formula & symmetry & method & atomic volume [Å³ per atom] & observed \\
\hline
rhombohedral Na$_3$Sn$_2$ClF$_6$ & R$\bar{3}$c & BLYP & 19.5 & - \\
half-Heusler HfPdSn & - & r²SCAN+D3 & 20.8 & volume 20.83 Å³/atom (diffraction) \\
monoclinic hafnium dioxide & - & MACE-MPA-0 (a learned potential that was trained on PBE), at its own relaxed structure and not DFT's & 11.8 & volume 11.53 Å³/atom (diffraction) \\
monoclinic Sm$_2$Mn$_3$Sb$_4$S$_{12}$ & C2/m & optB88-vdW & 22.0 & volume 22.05 Å³/atom (293 K, diffraction) \\
Nd3Ni13B2 & P6/mmm & MS2 & 12.8 & volume 13.14 Å³/atom (diffraction) \\
orthorhombic Ag$_8$SiS$_6$ & - & r²SCAN0 & 20.0 & volume 19.59 Å³/atom (diffraction) \\
zinc-blende AlP & F-43m & rVV10 & 21.0 & - \\
orthorhombic HfAu$_3$ & Pmmn & HSE06+D3 & 17.2 & - \\